crystal & symmetry & system & functional & remark & result & measured \\
\hline
AlB7N8 & Fmm2 & - & rev-vdW-DF2 & - & conduction-band effective mass 0.91 mₑ & - \\
tetragonal CaMnFeP2 & I-4m2, tetragonal & -1% biaxial strain parallel to (001) & PET-OMat-S (machine-learned potential) & - & strain energy per atom 2.598 meV atom⁻¹; average in-plane stress (tensile positive) -2.860 GPa & - \\
cubic Fe5ZnO8 & F-43m, cubic & - & PBE & - & enthalpy of formation -1.26 eV/atom & - \\
MoB2 & P63/mmc & +2.25% uniaxial strain along [1-100], other dimensions held & PBEsol & - & electronic DOS in a window of about ±0.4 eV centered on the Fermi energy 0.283 states/eV per atom; strain energy per atom 7.800 meV atom⁻¹; uniaxial stress (+ tensile, − compressive) 12.59 GPa & - \\
C15 LaNi2 & Fd-3m, cubic & -3% biaxial strain parallel to (001) & PET-OMAD-S (machine-learned potential) & - & atomic volume 15.5 Å³ per atom & unstrained LaNi2 (Fd-3m): volume = 16.56 Å³/atom (diffraction) \\
tetragonal ordered Mg0.5Zn0.5Cl2 & P-4m2, tetragonal & [110] axis strained uniaxially by -1% & rev-vdW-DF2 & doubtful & directionally averaged hole effective mass (harmonic mean) 1.696 mₑ & - \\
B20 AlPt & P213 & - & PBE & doubtful & electronic DOS in a window of about ±0.2 eV centered on the Fermi energy 0.165 states/eV per atom & - \\
monoclinic ordered Sn0.75Ge0.25O2 & C2/m, monoclinic & +1.5% biaxial strain parallel to (010) & PBEsol & - & atomic volume 11.7 Å³ per atom & - \\